First-principles data

crystal, space group, theory, result, measured
Cs2AgTaTe4, Fddd, PBE, mean atomic volume 43.5 Å^3/atom, -
YRhP, P6₃/mmc, r²SCAN, E_form -1.37 eV per atom, -
CsScI3, P63/mmc, r2SCAN+rVV10, E_form -1.54 eV per atom, -
MnSn, P4/mmm, r²SCAN, net spin moment 0.00 μB/atom, -
NaCrS₂, R3m, r²SCAN, mean atomic volume 18.1 Å^3/atom, "NaCrS2 (R-3m): volume = 17.67 Å³/atom (4 K, diffraction)"
Li2Mn3SbO8, C2/m, r2SCAN+U, mean atomic volume 11.0 Å^3/atom, -
Tl2SnTe5, I4/mcm, r2SCAN+rVV10, ρ_calc 7.24 g/cc; decomposition energy ΔE_d (compound minus competing phases) -1 meV/atom; E_coh 2.82 eV per atom, "density = 7.4 g/cm³ (tetragonal, X-ray density, calculated from lattice parameters)"
Bi₂O₂S, Pnnm, HSE06, net spin moment 0.00 μB/atom, -
Cd2SnSe4, I-4, r2SCAN+rVV10, net spin moment 0.00 μB/atom, -
Na₂PbI₄, Cmmm, r²SCAN, high-frequency dielectric constant ε_∞ (r2SCAN) 4.15, -
Ni2FeAl, I4/mmm, r²SCAN, shear modulus of elasticity 44 GPa; Young's modulus E 121 GPa, -
CsCdAlTe3, P1, r²SCAN, mean atomic volume 38.2 Å^3/atom, -
BaHg2Sn2, I4/mmm, r²SCAN, net spin moment 0.00 μB/atom, -
RhPS, P2₁3, r2SCAN+rVV10, theoretical smallest direct gap 1.94 eV, -
KLiMgSn, F-43m, r²SCAN, E_form -0.21 eV per atom, -
AgCdGaSe₃, C222₁, HSE06, theoretical smallest direct gap 1.35 eV, -